crystal & symmetry & system & expt. & functional & result \\
\hline
tetragonal HgSrN & No. 131 & - & - & DFT (PBE) & mass per unit volume 7.416 g/cm3; average nearest-neighbor distance 2.389 Å; lattice parameter along the a axis 4.350 Å; c-axis length 7.151 Å; average of the 2 shortest interatomic distances from the Hg site 2.175 Å \\
rock-salt TiN & No. 225 & ε_[001] = +1.5%, uniaxial & - & PET-OMAD-S (machine-learned potential) & strain energy E$_{s}$ 3.407 meV atom⁻¹; uniaxial stress σ (positive in tension) 7.593 GPa \\
β-Co & - & - & bulk modulus 187 GPa (fcc) & AM05 & bulk modulus B 234 GPa \\
trigonal HfSiO$_{4}$ & No. 164 & - & HfSiO4 (I41/amd): volume 10.73 Å³/atom (diffraction) & DFT (PBE) & atomic volume 22.8 Å³/atom \\
rhombohedral Ta$_{2}$NbN$_{3}$ & No. 155 & (10$\bar{1}$0)-plane biaxial strain: -1.6% & - & r2SCAN meta-GGA & atomic volume 10.6 Å³/atom \\
monoclinic Nb$_{4}$AsP$_{3}$ & No. 5 & ε_[010] = +3%, uniaxial & - & DFT (PBEsol) & strain energy E$_{s}$ 8.308 meV atom⁻¹; uniaxial stress σ (positive in tension) 5.626 GPa \\
wurtzite CdTe & P63mc & started as Cmc21 & CdTe (F-43m): formation enthalpy -102 kJ/mol (293 K) & r2SCAN meta-GGA & heat of formation -0.56 eV per atom \\
cubic SrMgHfTiO$_{6}$ & No. 216 & P = 4 GPa & - & DFT (PBE) & atomic volume 12.5 Å³/atom \\